Computed values

With DFT (r2SCAN), we obtain for gold (uniaxially strained by +1.5% along [001]) a mean distance to the nearest neighbour of 2.895 Å, a shortest distance from Au to its first shell of neighbours of 2.895 Å and a longest distance from Au to its first shell of neighbours of 2.927 Å.
Calculations on K2HfCl4Br2 (I4/m) (in the Rb2HfCl4Br2 lattice) with DFT (r2SCAN) yield a lowest optical phonon at the zone centre (negative if imaginary) of 25.13 cm⁻¹, a mean electronic relative permittivity of 2.765, a long-wavelength refractive index (mean over directions) of 1.663 and a birefringence (extraordinary less ordinary index) of 0.043.
Calculations on Hf2ZrS6 (P-31m) with PET-OMAD-S+D3(BJ) (machine-learned potential) yield a mean lattice thermal conductivity at 300 K of 7.292 W/(m K), a lattice thermal conductivity across the c axis at 300 K of 9.452 W/(m K), a lattice thermal conductivity along the c axis at 300 K of 2.974 W/(m K) and a mean lattice thermal conductivity at 300 K with a single isotope of each element of 7.355 W/(m K).
With DFT (r2SCAN), we obtain for MgIn3 (Pm-3m) an elastic constant C44 of 9.48 GPa, a Poisson's ratio (Hill average) of 0.403, a longitudinal speed of sound in a polycrystal of 3.031 km/s, a transverse speed of sound in a polycrystal of 1.221 km/s and an elastic Debye temperature of 142.3 K.
With B1WC, we obtain for Rb2CdGeSe4 (I-42m) a calculated band gap of 2.86 eV.
With RS-DDH, we obtain for Ca5SeS3Te (Cm) (in the Sr5SeS3Te lattice) a calculated smallest direct gap of 3.974 eV.
With PET-MAD-S 1.6 (machine-learned potential), we obtain for Zr3ZnC (Pm-3m) a volume of 18.3 Å³ per atom.
As measured, AlAu (monoclinic B31, P21/m) has a band gap of 0 eV (metallic, no gap). With hybrid DFT (HSE06), we obtain for AlAu (P-3m1) (2/2 SL) a calculated band gap of 0.00 eV.
With DFT (r2SCAN), we obtain for Pd3Pt5Ag (Imm2) a volume of 15.3 Å³ per atom.
Calculations on Zn4SSe2Te (Pmm2) (+1.2% shear strain between [100] and [010]) with PET-MAD-S 1.6 (machine-learned potential) yield an energy relative to the unstrained cell of 0.199 meV/atom and a shear stress of 0.231 GPa.
With r2SCAN+D3(BJ)-ATM, we obtain for In2AlGaSe6 (P1) a volume of 27.1 Å³ per atom.
Calculations on Mg2Cu6B (Fm-3m) with DFT (PBEsol) yield a calculated band gap of 0.00 eV.
In experiments on unstrained ZrS2 (P-3m1), the highest zone-centre phonon is 335 cm⁻¹ (Raman at room temperature). With HSE06+D3, we obtain for zirconium disulphide (P63mc) (uniaxially strained by +3% along [11-20], zero transverse strain) (remark: without LO-TO splitting) a highest zone-center phonon of 350 cm⁻¹.
Calculations on Ta2VCo2Ru (C2/m) with HSEsol (remark: without LO-TO splitting) yield a highest zone-center phonon of 350 cm⁻¹.
With DFT (r2SCAN), we obtain for indium orthoniobate (Pnc2) ((001)-plane biaxial strain: +2.4%) a static dielectric constant of 21.6.
Calculations on Sc2O2Te (P-3m1) with DFT (r2SCAN) yield a volume of 15.9 Å³ per atom.